DFT results

1. sodium beryllium phosphide NaBeP (P63/mmc): DFT-HSE06 atomic volume 17 Å3/atom
2. PtS-type platinum(II) oxide: DFT-PBEsol atomic volume 13 Å3/atom [experiment: volume 12.34 Å³/atom (diffraction)]
3. InBPSb (R3m): DFT (LDA) atomic volume 20 Å3/atom
4. perovskite YRuO3, (010) plane strained biaxially by +1.6%: DFT-PBEsol atomic volume 11 Å3/atom